{"compound": "magnesium palladium boride Mg2Pd6B", "space_group": "Fm-3m, cubic", "method": "HSE03", "calculated band gap [eV]": 0.00}
{"compound": "Sr2NiPt3Si4", "space_group": "P-4m2", "method": "PET-OMat-S (machine-learned potential)", "lowest q = 0 optical phonon frequency ν_opt (minus sign if imaginary) [cm^-1]": 48.17}
{"compound": "In3Al3N4As2", "space_group": "P3m1, trigonal", "method": "DFT (PBEsol)", "calculated band gap [eV]": 0.00}
{"compound": "Cd2ZnSSe2", "space_group": "Cmc21, orthorhombic", "system": "-1.2% strain applied along the [100] axis", "method": "r²SCAN50", "calculated direct band gap [eV]": 4.465}
{"compound": "Li4SnSiS6", "space_group": "P1, triclinic", "method": "r²SCANh", "calculated direct band gap [eV]": 3.625, "median optical transition energy E_med [eV]": 7.872}
{"compound": "intermetallic Mn3Al5", "space_group": "P4/mmm, tetragonal", "method": "DFT (PBEsol)", "net magnetic moment μ [μB/atom]": 0.47}
{"compound": "thallium erbium vanadium oxide Tl3ErV2O8", "space_group": "P-3m1, trigonal", "method": "DFT (PBEsol)", "E_form [eV atom⁻¹]": -2.13}
{"compound": "intermetallic MgScPdNi", "space_group": "F-43m, cubic", "method": "PET-OMat-S (machine-learned potential)", "lowest q = 0 optical phonon frequency ν_opt (minus sign if imaginary) [cm^-1]": 108.0}
{"compound": "Ta5CN4", "space_group": "R-3m, rhombohedral", "system": "at p = 6 GPa", "method": "rSCAN", "electronic DOS in a window of about ±0.2 eV centered on the Fermi energy [states/eV per atom]": 0.339}
{"compound": "intermetallic CaLaIrCo", "space_group": "Amm2, orthorhombic", "method": "PET-OMat-S (machine-learned potential)", "E_form [eV atom⁻¹]": -0.28}
{"compound": "silver indium tin antimonide Ag2In2SnSb", "space_group": "R3m, rhombohedral", "method": "MACE-MPA-0 (machine-learned potential)", "compression modulus [GPa]": 47}
{"compound": "vanadium sulfide VS2", "space_group": "R3m, rhombohedral", "method": "vdW-DF-cx", "electronic DOS in a window of about ±0.2 eV centered on the Fermi energy [states/eV per atom]": 0.804}
{"compound": "GdIn4", "space_group": "P21/m", "method": "PBEsol+SOC", "electronic DOS in a window of about ±0.2 eV centered on the Fermi energy [states/eV per atom]": 0.599, "highest spin moment of any atom [μB]": 6.766, "largest absolute orbital contribution to an atom's magnetic moment [μB]": 0.089}
{"compound": "cubic double perovskite Ba2ZnWO6", "method": "MACE-MPA-0 (machine-learned potential)", "vL (polycrystal) [km s⁻¹]": 4.876, "vt (polycrystal) [km s⁻¹]": 2.492, "θD^el [K]": 344.2}
{"compound": "LaInMgTeSe2", "space_group": "Pm, monoclinic", "method": "PET-OMAD-S (machine-learned potential)", "E_form [eV atom⁻¹]": -1.09}
{"compound": "NiAs-type NbS", "space_group": "P63/mmc, hexagonal", "measured": "volume = 15.42 Å³/atom (diffraction)", "method": "r²SCAN+rVV10", "V/N [Å^3/atom]": 15.5}
{"compound": "Sc2Al3BN6", "space_group": "R3, rhombohedral", "system": "(0001) biaxial strain, ε = +1%", "method": "DFT (PBEsol)", "V/N [Å^3/atom]": 10.7}
{"compound": "Mg4Pb4Te3SSe4", "space_group": "P1, triclinic", "method": "DFT (PBEsol)", "V/N [Å^3/atom]": 25.9}
{"compound": "intermetallic PuRh3", "space_group": "Pm-3m, cubic", "system": "(111) biaxial strain, ε = +2.4%", "measured": "unstrained PuRh3 (AuCu3 type, Pm-3m): band gap = 0 eV (metallic, no gap)", "method": "HSE06 hybrid DFT", "calculated band gap [eV]": 0.00}
{"compound": "beryllium cadmium telluride BeCd5Te6", "space_group": "P3m1, trigonal", "method": "DFT (PBEsol)", "E_form [eV atom⁻¹]": -0.33}
{"compound": "iron platinum germanide Fe6PtGe", "space_group": "P4/mmm, tetragonal", "method": "DFT (PBEsol)", "electronic DOS in a window of about ±0.2 eV centered on the Fermi energy [states/eV per atom]": 0.824, "spin polarization around the Fermi energy [%]": -8.24, "highest spin moment of any atom [μB]": 2.279}
{"compound": "barium aluminum silver oxide Ba2AlAgO4", "space_group": "P4/mmm, tetragonal", "method": "DFT (PBEsol)", "remark": "doubtful", "conduction-band effective mass [m_e]": 1.41}
{"compound": "intermetallic Nb3Zr2W3", "space_group": "Immm, orthorhombic", "method": "r2SCAN meta-GGA", "compression modulus [GPa]": 171}
{"compound": "yttrium iron carbide YFeC2", "space_group": "P4/nmm, tetragonal", "system": "fixed LuFeC2 cell", "method": "r2SCAN meta-GGA", "net magnetic moment μ [μB/atom]": 0.42}
{"compound": "thallium strontium fluoride TlSrF3", "space_group": "Pm-3m, cubic", "method": "SevenNet-l3i5 (machine-learned potential)", "E_form [eV atom⁻¹]": -3.00}
{"compound": "Mn4BC", "space_group": "P4/mbm, tetragonal", "method": "HSE12s", "electronic DOS in a window of about ±0.4 eV centered on the Fermi energy [states/eV per atom]": 0.486}
{"compound": "hafnium zirconium vanadium nitride HfZr2VN4", "space_group": "Cm, monoclinic", "system": "+1.5% strain applied along the [100] axis", "method": "HISS", "calculated band gap [eV]": 0.00}
{"compound": "intermetallic Ti3NbAl8", "space_group": "Cm, monoclinic", "system": "uniaxial strain ∥ [010]: +2%, transverse dimensions constant", "method": "r2SCAN meta-GGA", "average nearest-neighbor distance [Å]": 2.722, "smallest first-neighbour distance of titanium [Å]": 2.710, "maximum first-shell bond length around titanium [Å]": 3.026}
{"compound": "magnesium copper zinc oxide MgCu2ZnO4", "space_group": "Pmm2, orthorhombic", "method": "LDA (VWN)", "calculated band gap [eV]": 0.00}
{"compound": "intermetallic Fe2CoPt3Ni2", "space_group": "R3m, rhombohedral", "method": "EAM (force field)", "V/N [Å^3/atom]": 12.5}
{"compound": "intermetallic HfZnMn", "space_group": "I4mm, tetragonal", "method": "r2SCAN meta-GGA", "remark": "doubtful: it relaxed to a cell whose proportions differ from the given one's by over 8%", "V/N [Å^3/atom]": 16.7}
{"compound": "H2GaCl5", "space_group": "P1, triclinic", "method": "HSE06+D3", "conduction-band effective mass [m_e]": 0.77}